Computed values

HSE gives Hf2RuCu (No. 225) (+1.6% [110] uniaxial strain) a calculated VBM–CBM gap of 0.0 eV.
HSE gives Cu2ZnGeTe4 (I-4) (-1% biaxial strain in the (001) plane) a calculated minimum vertical band gap of 0.857 eV, an E(ε) − E(0) of 1.217 meV per atom and an avg. in-plane stress (+ = tension) of -0.713 GPa.
SevenNet-0 (machine-learned potential) predicts that ZnNiO2 (Pmmm) has a Debye temperature derived from elastic moduli of 471.1 K.
HSE predicts that BaY (No. 194) (remark: doubtful: it includes the strain energy of another functional's geometry) has a ΔHf of 0.3 eV atom⁻¹.
r²SCAN+rVV10 gives TaRh (No. 63) a ΔHf of -0.5 eV atom⁻¹.
HSE06+D3(BJ) predicts that HgTe (No. 62) has a mean atomic volume of 31 Å^3/atom. In the lab, HgTe (F-43m) shows a volume of 33.85 Å³/atom (diffraction).
GGA-PBEsol gives Fe2Ni3Cu (No. 123) an a of 2.481 angstrom, a length of lattice vector c of 10.50 angstrom, a crystal density of 9.030 g/cc and a mean NN distance of 2.465 angstrom.
LDA gives Zn4Sb2IBr (No. 82) a ΔHf of -0.3 eV atom⁻¹.
HSEsol predicts that WMoSiGe3 (No. 8) (+1% [100] uniaxial strain) has a calculated VBM–CBM gap of 0.0 eV.
GGA-PBEsol predicts that W2AuPd3 (No. 25) has a frequency of the lowest Γ-point optical mode (negative values denote imaginary frequencies) of 71.78 cm-1.
r²SCAN+D3(BJ)-ATM gives rutile (TiO2) (remark: without LO-TO splitting) a highest Γ-point phonon frequency of 818 cm-1. Measurements on it find a highest zone-centre phonon of 826 cm⁻¹ (rutile, Raman).
LDA predicts that YNi4Ge (Cmmm) has a density of states N(E) averaged over approximately EF ± 0.4 eV of 0.687 states/eV per atom.
TM gives MgCdSe2 (No. 115) ((001) in-plane biaxial strain of -2.4%) an E(ε) − E(0) of 4.122 meV per atom and an avg. in-plane stress (+ = tension) of -0.996 GPa.
PET-OMAD-S+D3(BJ) (machine-learned potential) gives W3MoS8 (No. 25) a mean atomic volume of 16 Å^3/atom.
HSE06+BSE gives wurtzite-derived Mg2PN3 a lowest direct exciton binding energy of 0.584 eV and a n_BSE(589 nm) of 2.098.
rVV10 gives TiZrSnS6 (No. 8) ((001) in-plane biaxial strain of -0.8%) an E(ε) − E(0) of 0.801 meV per atom and an avg. in-plane stress (+ = tension) of -0.725 GPa.
PBEsol+D3(BJ)-ATM+SOC gives CsAgPo (P4/nmm) a mean atomic volume of 34 Å^3/atom.
HSE gives AlVO4 (No. 227) a ΔHf of -2.5 eV atom⁻¹.
GGA-PBEsol gives K2LiAs (No. 160) a calculated minimum vertical band gap of 0.227 eV.
GGA-PBEsol predicts that Mg4SnS4Te (R3m) has a mean atomic volume of 20 Å^3/atom.
HSE predicts that In4GaPAs4 (R3m) (+4.5% biaxial strain in the (0001) plane, other dimensions held) has a calculated VBM–CBM gap of 0.2 eV.
HSEsol gives CaMgNi4 (F-43m) a frequency of the lowest Γ-point optical mode (negative values denote imaginary frequencies) of 151.0 cm-1.
r²SCAN predicts that La3AlO (No. 221) has a mean atomic volume of 26 Å^3/atom.
GGA-PBEsol predicts that Cd4ZnSeTe4 (I-4m2) has an elastic constant C13 of 38.43 GPa, an elastic constant C33 of 57.77 GPa, an elastic constant C44 of 21.42 GPa, a ν_VRH of 0.343, a polycrystalline P-wave velocity of 3.368 km s⁻¹ and a polycrystalline transverse sound velocity of 1.646 km s⁻¹.